DFT results

formula & space group & system & theory & remark & result & experiment \\
\hline
Pd2AlCu & Pmma & 4 + 4 superlattice & PBEsol & - & DOS near E$_F$ (about ±0.4 eV) 0.374 states/eV per atom & - \\
Eu$_2$Li$_2$Te$_2$HF & P2$_1$/m, monoclinic & superlattice period 2 + 2 & SevenNet-0 (machine-learned potential) & - & polycrystalline shear modulus in the Voigt-Reuss-Hill approximation 19.52 GPa; Hill Young's modulus E$_H$ 50.77 GPa; VRH Poisson's ratio 0.301; v$_L$ (polycrystal) 3.436 km/s; isotropic aggregate V$_S$ 1.834 km/s; θ$_D$ from the mean sound velocity 220.3 K & - \\
IrGe & Pnma, orthorhombic & - & vdW-DF & doubtful: it includes the strain energy of another functional's geometry & E$_f$ -0.1 eV atom⁻¹ & formation enthalpy -66.21 kJ/mol (direct synthesis calorimetry) \\
IrPtSi$_2$ & Pmc2$_1$, orthorhombic & superlattice period 3 + 3 & r²SCAN & - & density 12.57 g/cm^3; average nearest-neighbor distance ⟨d$_{NN}$⟩ 2.384 Å; unit-cell parameter a 10.54 Å; cell parameter along the b axis 6.071 Å; cell parameter along the c axis 5.492 Å; avg. distance from Pt to its 10 NNs 2.681 Å & - \\
CsRbHfF$_4$Br$_2$ & Cm, monoclinic & superlattice period 1 + 1 & r²SCAN & doubtful & harmonic mean of the directional hole effective masses 4.190 m0 & - \\
U$_2$BiSbTe$_2$ & P$\bar{4}$m2, tetragonal & superlattice period 1 + 1 & r²SCAN & - & E$_f$ -0.9 eV atom⁻¹ & - \\
ferroelectric lithium metatantalate & R3c, rhombohedral & - & r²SCAN & - & mean atomic volume 11 Å³ per atom & volume 10.56 Å³/atom (diffraction) \\
DyCo2BC & I4mm & - & HSE12 & - & DOS near E$_F$ (about ±0.4 eV) 0.220 states/eV per atom; spin polarization around the Fermi energy 23.68 %; maximum local spin moment 5.096 Bohr magnetons & - \\
Cd$_2$TaN$_3$ & Cmc2$_1$, orthorhombic & - & r²SCAN & - & density 7.991 g/cm^3; average nearest-neighbor distance ⟨d$_{NN}$⟩ 2.036 Å; unit-cell parameter a 10.55 Å; cell parameter along the b axis 6.172 Å; cell parameter along the c axis 5.718 Å; avg. distance from Cd to its 4 NNs 2.279 Å & - \\
Zn4S2SeTe & I-4 & - & Stillinger-Weber (force field) & - & mean atomic volume 23 Å³ per atom & - \\
NbWC$_2$ & Pmc2$_1$, orthorhombic & superlattice period 2 + 2 & r²SCAN & - & avg. distance from Nb to its 6 NNs 2.266 Å & - \\
ordered K$_{0.5}$Na$_{0.5}$YbSe$_2$ & P$\bar{6}$m2, hexagonal & superlattice period 1 + 1 & HSE06 & - & harmonic mean of the directional hole effective masses 0.471 m0 & - \\